Simulation summary

Calculations on BaSrV2O7 (space group C2) with revM06 yield a computed E_gap of 7.06 eV. Calculations on CdSb2 (space group I4122) with HSE06 yield a computed E_gap of 0.37 eV. Calculations on Sc2MoAlGa2 (space group C2/m) with PBEsol yield a computed E_gap of 0.00 eV. Calculations on HfCu₂Rb₂S₄ (space group C222) with r²SCAN yield a computed E_gap of 2.45 eV. Calculations on VY₂SbO₈ (space group I4̄m2) with r2SCAN+D3(BJ)-ATM yield a computed E_gap of 3.89 eV. Calculations on Ge₃C (space group R3̄m) (+0.8% isotropic strain within the (0001) plane) with AM05 yield a computed E_gap of 0.00 eV. Calculations on CaZn3S4 (space group Amm2) with DD-r2SCANH yield a computed E_gap of 3.75 eV. With r²SCAN, we obtain for V₃C₂N (space group Immm) (+1.5% isotropic strain within the (001) plane) a computed E_gap of 0.00 eV. With PBEsol, we obtain for Au2Al2SeS3 (space group P1) a computed E_gap of 0.56 eV. With r²SCAN, we obtain for Al₃Cu₃NbW (space group P4mm) a computed E_gap of 0.00 eV. With MS1, we obtain for In₃NPSb (space group P3m1) a computed E_gap of 0.00 eV. Calculations on SrZn2F6 (space group C2/m) with DD-RSH-CAM yield a computed E_gap of 11.64 eV. With PBEsol+DMFT, we obtain for NaBiTi₂O₆ (bismuth sodium titanate) (space group Pmm2) a computed E_gap of 4.14 eV. When Bi0.5Na0.5TiO3 (rhombohedral perovskite, R3c) is measured, the band gap is 3.07 eV (powder, UV-vis absorption). With HSE06, we obtain for SrBaRbO₆Cl (space group R3m) a computed E_gap of 2.78 eV. Calculations on Zr₃Cd₂O₈ (space group C2/m) with r2SCAN+D3(BJ)-ATM yield a computed E_gap of 3.79 eV. Calculations on Al₂B₆N₅P₃ (space group P3m1) with GFN1-xTB (tight binding) yield a computed E_gap of 0.00 eV. Calculations on NaHI₂ (space group I4/mcm) with DD-r2SCANH yield a computed E_gap of 5.22 eV. With HSE06, we obtain for NbLiTe₂ (space group P6₃/mmc) a computed E_gap of 0.86 eV. Calculations on alpha-silver gallium oxide (space group R3̄m) with RS-DDH yield a computed E_gap of 2.22 eV. Measurements on AgGaO2 (R-3m) find a band gap of 2.5 eV (3-layer polytype, powder, diffuse reflectance). With HSE06, we obtain for VP (vanadium phosphide) (space group I4₁md) (cell parameters taken from WP) a computed E_gap of 0.00 eV. With rev-vdW-DF2, we obtain for Al₂CuAuSe₄ (space group I4̄) (+2.25% shear deformation between [100] and [001]) a computed E_gap of 0.40 eV. With r²SCAN, we obtain for InO (indium monoxide) (space group I4/mmm) a computed E_gap of 1.07 eV. Calculations on ScHAt₂ (space group P6₃/mmc) with DSH yield a computed E_gap of 3.06 eV. Calculations on B1 magnesium selenide (under biaxial strain of -3% in the (001) plane, other dimensions fixed) with SCAN0 yield a computed E_gap of 3.75 eV. In the lab, unstrained MgSe (zincblende, F-43m) shows a band gap of 4.0 eV. With DD-r2SCANH, we obtain for Al₂GaN₃ (space group P3m1) (+1% isotropic strain within the (0001) plane) a computed E_gap of 4.93 eV. Experimentally, Al2GaN3 (alloy, P63mc) has a band gap of 4.87 eV (film, optical transmittance and reflectance). With SCAN, we obtain for LiHfNO (space group Pmmn) (on the lattice of LiTiNO) a computed E_gap of 1.44 eV. With TM, we obtain for MgCdS₂ (space group P4/mmm) a computed E_gap of 0.57 eV. With LDA, we obtain for HfV3S3Se5 (space group Pm) a computed E_gap of 0.00 eV. With HSEsol+SOC, we obtain for NaGeSb (space group P6₃mc) (+2% isotropic strain within the (0001) plane) (remark: doubtful: the gap is so narrow that the bands may be crossed or inverted) a computed E_gap of 0.14 eV. Calculations on In₃AuSr₂ (space group Cm) with HISS yield a computed E_gap of 0.00 eV. Calculations on Li₂ZrO₃ (lithium metazirconate) (space group Cmmm) with PBEsol yield a computed E_gap of 3.52 eV. Experimentally, Li2ZrO3 (C2/c) has a smallest direct gap of 5.5 eV (powder, UV-vis diffuse reflectance). With GW (G₀W₀@HSE06), we obtain for Mg₃CdTe₄ (space group Pmm2) a computed E_gap of 3.31 eV. When Mg3CdTe4 (alloy, F-43m) is measured, the band gap is 2.8 eV (film).